Ni$_2$MnTa in I4/mmm, #139 / rSCAN / volume 13 Å³/atom
A15 niobium-tin / r2SCAN / volume 19 Å³/atom; vs measured: volume = 18.33 Å³/atom (diffraction)
Al$_2$IrCo in P4/mmm, #123, 2 + 2 superlattice / PBEsol / volume 12 Å³/atom
lanthanum(III) selenide in P2$_1$/m, #11 / PBEsol / volume 29 Å³/atom
PdTeS in P2$_1$2$_1$2$_1$, #19 / PBEsol / volume 22 Å³/atom
Au$_2$YLaO$_4$ in P$\bar{6}$m2, #187, 2 + 2 superlattice / MACE-MPA-0 (machine-learned potential) / volume 18 Å³/atom
rhombohedral BiAlO3 in R3c / r2SCAN / volume 11 Å³/atom
post-perovskite MgGeO3 in Cmcm / HSE06 / volume 9 Å³/atom; vs measured: MgGeO3 (C2/c): volume = 10.88 Å³/atom (293 K, diffraction)
sodium germanate in Cmc2$_1$, #36 / MACE-MPA-0 (machine-learned potential) / volume 14 Å³/atom; vs measured: volume = 13.83 Å³/atom (diffraction)
Cu$_2$Co$_8$WTa in P$\bar{4}$m2, #115, 1 + 1 superlattice / PET-OMat-S (machine-learned potential) / volume 12 Å³/atom
Li2ReS3 in R-3c / PET-OMat-S (machine-learned potential) / volume 15 Å³/atom
SiGe in P21, 4 + 4 superlattice / HSE06 / volume 19 Å³/atom
PbSrH$_2$O$_2$ClBr in P3m1, #156, 1 + 1 superlattice / LDA / volume 18 Å³/atom
BaSrGa6Al2 in Pmn21, 2 + 2 superlattice / MACE-MPA-0 (machine-learned potential) / volume 23 Å³/atom
LiMgPdSn-type GaCoFeMn, 1 + 1 superlattice / optB88-vdW / volume 11 Å³/atom
BaSrCu2Si4 in Amm2, 1 + 1 superlattice / PBEsol / volume 20 Å³/atom
beta-tin / LDA / volume 26 Å³/atom; vs measured: volume = 27.06 Å³/atom (298 K, diffraction)
Pb3SnSeSTe2 in Cm, 1 + 1 superlattice / r2SCAN / volume 31 Å³/atom
Ta$_2$AsP in Imm2, #44, 3 + 3 superlattice / r2SCAN / volume 17 Å³/atom
CdHgSe2 in R-3m / HSE06 / volume 23 Å³/atom
Hf2Fe2Ir2AlGa in P-4m2, 1 + 1 superlattice / HSE06 / volume 14 Å³/atom
Al$_2$Y$_3$Mg in P4/mmm, #123 / HISS / volume 25 Å³/atom
AgNiCu$_4$ in Amm2, #38 / PBEsol / volume 12 Å³/atom
Ni$_2$Co$_2$VTaSi$_6$ in Pm, #6, 2 + 2 superlattice / r2SCAN / volume 13 Å³/atom
CdMg$_3$Ca$_2$Ba$_2$ in Fmmm, #69, 1 + 1 superlattice / PET-OMat-S (machine-learned potential) / volume 35 Å³/atom
BiYO$_3$ in P3m1, #156, 1 + 1 superlattice / PBEsol / volume 14 Å³/atom
Fe$_7$Hf$_2$ in C2/m, #12 / PET-OMat-S (machine-learned potential) / volume 13 Å³/atom
InSr$_2$Si in Amm2, #38 / PBEsol / volume 31 Å³/atom
YPtSiGe in Amm2, 1 + 1 superlattice / r2SCAN / volume 19 Å³/atom
Pd2In3Ga in Pn-3m / r2SCAN / volume 21 Å³/atom
CuSc$_2$Hf in P4/mmm, #123 / PBEsol / volume 19 Å³/atom
Ba6SnGeO2 in Pmma, 2 + 2 superlattice / r2SCAN / volume 32 Å³/atom